Within r²SCAN, Mn₂IrCo₂PtAl₂ in No. 115 is found to have a volume of 13.0 Å³ per atom.
Within HSE06, rock-salt HgO in No. 225 (at 16 GPa) is found to have a density of states within about 0.2 eV of the Fermi level of 0.232 states/eV per atom and a mean Fermi velocity of 3.533 10⁵ m/s.
Ga₅AlAs₂Sb₄ in No. 5 was studied in HSE06, where its calculated smallest direct gap equals 0.993 eV.
HfSn₃O₈ in No. 89 was studied in MS-B86bl, where its onset of strong absorption (10 per μm) equals 3.344 eV, its reflectance at 589 nm equals 17.16 %, its refractive index at 589 nm equals 2.412, its extinction coefficient at 589 nm equals 0.070, its refractive index at 193 nm equals 2.225 and its extinction coefficient at 193 nm equals 0.702.
Ti2CrCoPt2Al2 in Pmmm (+1.5% uniaxial strain along [100]) was studied in PBEsol+DMFT, where its largest lasting moment of a d shell in the paramagnet equals 0.491 μB, its largest instantaneous moment of a d shell equals 1.858 μB and its mass enhancement of the quasiparticles equals 1.512.
Within PBEsol, TaAg₈ in No. 139 is found to have a volume of 16.9 Å³ per atom.
Within PET-OMAD-S (machine-learned potential), In2W3O12 in Pbcn is found to have a volume of 19.1 Å³ per atom. Experimentally, In2W3O12 (Pbcn) has a volume of 18.38 Å³/atom (diffraction).
Within r²SCAN, In₄NAs₂Sb in No. 160 is found to have an energy of formation of -0.06 eV per atom.
Mn₂CoPt₂Pd₃ in No. 38 was studied in r²SCAN, where its density equals 12.52 g/cm³, its mean distance to the nearest neighbour equals 2.670 Å, its lattice constant a equals 3.876 Å, its lattice constant b equals 7.937 Å, its lattice constant c equals 7.574 Å and its mean distance from the Pd site to its 12 nearest neighbours equals 2.743 Å.
Within SG4, BiSbSe3 in C2/m is found to have a volume of 26.3 Å³ per atom.
Within r²SCAN, Ni₆SiGe in No. 123 (-1% uniaxial strain parallel to [100]) is found to have an energy relative to the unstrained cell of 0.718 meV/atom and a uniaxial stress, positive in tension of -2.247 GPa.
Within r2SCAN+SOC, MnS₆F₂ in No. 12 (-3.6% equibiaxial strain in (010)) is found to have a largest spin moment on one atom of 4.528 μB and a largest orbital moment on one atom, in size of 0.000 μB.
CaScMn₂Ge₂ in No. 164 was studied in r2SCAN-L, where its net moment equals 1.16 μB per atom.
NbMoSi2C4 in P3m1 (P3m1 order with 20% unlike pairs) was studied in mBEEF (remark: doubtful: it includes the strain energy of another functional's geometry), where its energy of formation equals 0.11 eV per atom.
Within PBEsol, KNaSr₂Cl₆ in No. 146 is found to have an energy of formation of -2.26 eV per atom.
1T-NbTe2 in P-3m1 (-2.4% uniaxial strain along [11-20], other dimensions held) was studied in r²SCAN, where its density of states within about 0.2 eV of the Fermi level equals 0.612 states/eV per atom and its mean Fermi velocity equals 4.736 10⁵ m/s.